Compound	Space group	System	Theory	Remark	Result	observed
MgCrO4 (magnesium chromate(VI))	Cmcm	uniaxially strained by +2% along [001], zero transverse strain	optB88-vdW	-	mh* (harmonic average over directions) 2.079 m_e	-
HfZrO4	Pc	-	SevenNet-0+D3(BJ) (machine-learned potential)	-	ΔEf -3.54 eV/atom	-
stannite Cu2MnSnS4	I-42m	-	DFT-LDA	-	computed band gap Eg 0.00 eV	band gap = 1.59 eV (stannite, direct)
GeSi2O6	C2	-	PW91	doubtful	mh* (harmonic average over directions) 3.400 m_e	-
SnSe (stannous selenide)	-	two-dimensional crystal, lattice fixed to that of GeSe	DFT-LDA	-	computed minimum direct energy gap 1.159 eV	-
PbAl2ZrO6	I-42m	under 20 GPa	revTPSS	-	computed band gap Eg 1.47 eV	-
Ca3BiPO8	R3m	-	LAK	-	mh* (harmonic average over directions) 3.328 m_e	-
NaGaSeTe	P-6m2	-	DFT-LDA	-	volume 29.0 Å³/atom	-
ScFeO3	P4mm	-	r²SCAN	not the ground state	highest spin magnetic moment among all atomic sites 3.721 Bohr magnetons	ScFeO3 (R3c): ordered moment = 3.71 μB (for Fe, roughly, at 5 K)
ZrRuSi	P-62m	-	r²SCAN	-	volume 15.9 Å³/atom	volume = 15.78 Å³/atom (diffraction)
Cd3Zn2S3Se2	Cm	uniaxial [001] strain of +0.75%	optB88-vdW	-	electron band mass 0.10 m_e	-
ordered NiGe0.5Si0.5	Pmn21	uniaxial [100] strain of +3%	GGA-PBE	-	lattice parameter along the a axis 3.495 angstrom; unit-cell parameter b 5.271 angstrom; lattice parameter c 5.666 angstrom; density 6.939 g/cm^3; ⟨dNN⟩ 2.323 angstrom; minimum first-shell distance around Si 2.280 angstrom	-
CdZnSn4O10	Amm2	on the lattice of MgZnSn4O10	PBEsol+U	-	electron band mass 0.21 m_e	-
cubic caesium lead chloride	Pm-3m	-	SCAN	-	computed minimum direct energy gap 2.264 eV	-
K4Ag2AsBi	Amm2	+1.5% (001) biaxial strain	HSE06@PBE	-	computed band gap Eg 1.57 eV	-
HfSSe	C2/m	+2.25% shear, axes [010] and [001]	HSE06@PBE	-	computed minimum direct energy gap 1.216 eV	-
YNbO4 (yttrium orthoniobate)	P21/c	-	DFT-LDA	doubtful	electron band mass 0.62 m_e	-
β-elemental tin	-	uniaxially strained by -2.4% along [110], zero transverse strain	GGA-PBE	-	⟨dNN⟩ 3.040 angstrom; minimum first-shell distance around Sn 3.040 angstrom; d_max from Sn to its first coordination shell 3.228 angstrom	-
NaNiTe2	C2/c	-	GGA-PBE	-	net magnetization 0.05 μ_B/atom	-
wurtzite lithium chloride	-	-	GW (G0W0 from LDA)	-	computed band gap Eg 8.88 eV	LiCl (NaCl structure, Fm-3m): band gap = 9.4 eV
Pb5SSeTe3	I4mm	uniaxial [001] strain of -0.8%	GGA-PBE	-	mean transverse strain ε_trans 0.067 %	-
Ba2AlTaO6 (barium aluminum tantalate)	Fm-3m	starting from the Fm-3m structure	r²SCAN+D3(BJ)	-	Hill shear modulus 109.4 GPa; E_Hill 273.4 GPa; single-crystal elastic constant C11 280.1 GPa; single-crystal elastic constant C12 133.3 GPa; single-crystal elastic constant C44 142.8 GPa	-
B2NSb	P3m1	-	GGA-PBE	-	DOS at the Fermi level 0.241 states/eV per atom; average Fermi velocity 3.915 10⁵ m/s	-
CoSbO4	I-4m2	+1.6% (100) biaxial strain	GGA-PBEsol	-	volume 12.2 Å³/atom	-
wurtzite aluminium nitride	-	+0.5% (10-10) biaxial strain	PW91	-	electron band mass 0.29 m_e	-
V2O5 (divanadium pentoxide)	I4/mmm	lattice fixed to that of Ta2O5	r²SCAN	-	⟨dNN⟩ 1.905 angstrom; average distance from the V site to its 5 nearest neighbors 1.915 angstrom	-
CdPbSe2	R-3m	-	GGA-PBEsol	-	bulk modulus 62 GPa	-
InCuO	C2/m	-	GGA-PBE	-	volume 17.6 Å³/atom	-
Nb5S4	I4/m	-	r²SCAN	-	ΔEf -1.03 eV/atom	-
ZrTe2 (zirconium(IV) telluride)	-	two-dimensional crystal	HSE06@PBE	-	computed minimum direct energy gap 1.270 eV	-
ZrSi5C6	P3m1	-	GGA-PBE	-	mh* (harmonic average over directions) 0.298 m_e	-
ScZnAlO4	R3m	-3.6% (0001) biaxial strain	GGA-PBEsol	-	lattice parameter along the a axis 3.098 angstrom; lattice parameter c 25.99 angstrom; density 4.641 g/cm^3; ⟨dNN⟩ 1.907 angstrom; minimum first-shell distance around Zn 1.936 angstrom; d_max from Zn to its first coordination shell 1.946 angstrom	-